Calculated properties

cubic LaAlO$_{3}$ by PBE+D3 -> S-wave velocity of the polycrystalline material 4.612 km/s, Θ$_{D}$ (elastic) 683.2 K
Ge-I by GFN1-xTB (tight binding) -> S-wave velocity of the polycrystalline material 2.584 km/s, Θ$_{D}$ (elastic) 296.1 K; vs observed: transverse speed of sound = 3.26 km/s, Debye temperature = 370 K (diamond structure, approximate value)
2H-GaAs by PBEsol -> S-wave velocity of the polycrystalline material 2.828 km/s, Θ$_{D}$ (elastic) 327.5 K; vs observed: GaAs (F-43m): transverse speed of sound = 3.35 km/s (single crystal, 300 K, piezoelectrically active shear mode); GaAs (zincblende, F-43m): Debye temperature = 344 K (300 K)
Cu$_{2}$InScO$_{4}$ (P312, no. 149) by MACE-MPA-0+D3(BJ) (machine-learned potential) -> S-wave velocity of the polycrystalline material 2.513 km/s, Θ$_{D}$ (elastic) 354.9 K
AgCu$_{2}$Sn (P4/mmm, no. 123) by PBE -> S-wave velocity of the polycrystalline material 1.604 km/s, Θ$_{D}$ (elastic) 213.1 K
rhodochrosite (MnCO3) (R-3c, No. 167) by r²SCAN -> S-wave velocity of the polycrystalline material 3.562 km/s, Θ$_{D}$ (elastic) 547.2 K
wurtzite AlSb (P63mc) by rev-vdW-DF2 -> S-wave velocity of the polycrystalline material 2.587 km/s, Θ$_{D}$ (elastic) 276.3 K; vs observed: AlSb (F-43m): transverse speed of sound = 2.84 km/s, Debye temperature = 292 K
WNb (Cmmm) by r²SCAN -> S-wave velocity of the polycrystalline material 2.256 km/s, Θ$_{D}$ (elastic) 295.9 K
SnSiC2 (P3m1) by r²SCAN -> S-wave velocity of the polycrystalline material 4.806 km/s, Θ$_{D}$ (elastic) 670.5 K
Si-III by PET-OMAD-S (machine-learned potential) -> S-wave velocity of the polycrystalline material 3.865 km/s, Θ$_{D}$ (elastic) 490.9 K; vs observed: Debye temperature = 517 K (polycrystal, calorimetric, low-temperature heat capacity); Si (Fd-3m): transverse speed of sound = 5.35 km/s (298 K, isotropic average from elastic moduli)
ZrNb (Cmmm, no. 65) by PBEsol -> S-wave velocity of the polycrystalline material 1.718 km/s, Θ$_{D}$ (elastic) 215.9 K; vs observed: Nb0.5Zr0.5 (alloy, bcc, Im-3m): Debye temperature = 238 K (calorimetric)
Al$_{3}$PAs$_{2}$ (I$\bar{4}$m2, no. 119) by r²SCAN -> S-wave velocity of the polycrystalline material 3.789 km/s, Θ$_{D}$ (elastic) 446.7 K
Ti2CrN3 (C2/c) by MACE-MPA-0 (machine-learned potential) -> S-wave velocity of the polycrystalline material 4.600 km/s, Θ$_{D}$ (elastic) 730.5 K
GeHfO4 (P21/c) by PBE -> S-wave velocity of the polycrystalline material 3.703 km/s, Θ$_{D}$ (elastic) 549.1 K
AgAuS (Cmcm) by PBEsol -> S-wave velocity of the polycrystalline material 1.186 km/s, Θ$_{D}$ (elastic) 146.5 K
InGa$_{2}$Al$_{3}$P$_{6}$ (P31m, no. 157) by r²SCAN -> S-wave velocity of the polycrystalline material 3.795 km/s, Θ$_{D}$ (elastic) 453.6 K
wurtzite SiGe by SevenNet-l3i5 (machine-learned potential) -> S-wave velocity of the polycrystalline material 3.178 km/s, Θ$_{D}$ (elastic) 376.3 K
BaSrHf2O6 (Cmmm) by PBEsol -> S-wave velocity of the polycrystalline material 3.572 km/s, Θ$_{D}$ (elastic) 490.3 K
TiSiO$_{4}$ (Cmmm, no. 65) by PBE -> S-wave velocity of the polycrystalline material 5.837 km/s, Θ$_{D}$ (elastic) 915.1 K
SnSi$_{7}$C$_{8}$ (P3m1, no. 156) by GFN1-xTB (tight binding) -> S-wave velocity of the polycrystalline material 5.830 km/s, Θ$_{D}$ (elastic) 852.2 K
wurtzite InP by PBE+D4 -> S-wave velocity of the polycrystalline material 2.560 km/s, Θ$_{D}$ (elastic) 288.1 K; vs observed: InP (F-43m): transverse speed of sound = 3.1 km/s, Debye temperature = 422 K (300 K, calorimetric)
VHfSi2 (Pmmm) by PBE -> S-wave velocity of the polycrystalline material 2.733 km/s, Θ$_{D}$ (elastic) 367.0 K
CrMn2GaN (P42/mmc) by SevenNet-l3i5 (machine-learned potential) -> S-wave velocity of the polycrystalline material 3.106 km/s, Θ$_{D}$ (elastic) 467.6 K
InAlAsP (Pmm2) by PBE+D3(BJ) -> S-wave velocity of the polycrystalline material 2.881 km/s, Θ$_{D}$ (elastic) 330.6 K